First-principles data

PET-MAD-S 1.6 (machine-learned potential) predicts that SnGe in F-43m has a compression modulus of 49 GPa.
PBEsol predicts that GaAl4P5 in Imm2 has a compression modulus of 86 GPa.
PET-OMat-S (machine-learned potential) predicts that cubic diamond (carbon) has a compression modulus of 424 GPa. In experiments on it, the bulk modulus is 445 GPa (diamond, adiabatic).
MACE-MPA-0 (machine-learned potential) predicts that Fe3Pt5 in Pm has a compression modulus of 216 GPa.
PET-OMAD-S (machine-learned potential) predicts that spinel zinc aluminum selenide has a compression modulus of 72 GPa. In experiments on ZnAl2Se4 (defect chalcopyrite, I-4), the bulk modulus is 43.7 GPa (second-order Birch-Murnaghan fit, high-pressure X-ray diffraction).
optB88-vdW predicts that Ge2SSe in P4/mmm has a compression modulus of 59 GPa.
PET-OMat-S (machine-learned potential) predicts that TaVO4 in Pmmm has a compression modulus of 196 GPa.
non-SCC DFTB (tight binding) predicts that 8H-carborundum in P6_3mc (initial symmetry P63mc) has a compression modulus of 198 GPa. Experimentally, SiC (β (cubic), F-43m) has a bulk modulus of 224 GPa.
PBEsol gives Ba2ZrHfO6 in Fm-3m a compression modulus of 168 GPa.
r2SCAN predicts that CrAuO2 in R-3m (at 10 gigapascals) has a compression modulus of 229 GPa.
PET-OMat-S (machine-learned potential) gives Co3PtPdNi in Pmm2 a compression modulus of 153 GPa.
PET-OMAD-S (machine-learned potential) gives HfMo2N3 in P-3m1 a compression modulus of 318 GPa.
PET-OMAD-S (machine-learned potential) predicts that Mg3SeTe2 in P3m1 has a compression modulus of 37 GPa.
PET-OMat-S (machine-learned potential) predicts that LaCrO2S in P4/mmm (remark: not the ground state) has a compression modulus of 129 GPa.
PET-OMat-S (machine-learned potential) gives Cs2ZnS2 in Ibam a compression modulus of 18 GPa.
GFN1-xTB (tight binding) predicts that In3P2As in Cc has a compression modulus of 63 GPa.
LDA gives B2 cobalt monoaluminide a compression modulus of 208 GPa. Experiment gives it a bulk modulus of 162 GPa.
MACE-MPA-0 (machine-learned potential) gives VRhCd2 in Fm-3m a compression modulus of 99 GPa.
PET-MAD-S 1.6 (machine-learned potential) gives Cu4SnP4 in P-43m a compression modulus of 88 GPa.
WC gives NaLiCl2 in P4/mmm a compression modulus of 29 GPa.
MACE-MPA-0 (machine-learned potential) predicts that Pb2HfTiO6 in Fm-3m has a compression modulus of 173 GPa.
PBE gives TaAs (tantalum monoarsenide) in P6_3/mmc a compression modulus of 171 GPa.
GFN1-xTB (tight binding) gives rock-salt germanium carbide a compression modulus of 169 GPa.
PET-MAD-S 1.6 (machine-learned potential) predicts that Ta3Zr2C5 in I4/mmm has a compression modulus of 236 GPa.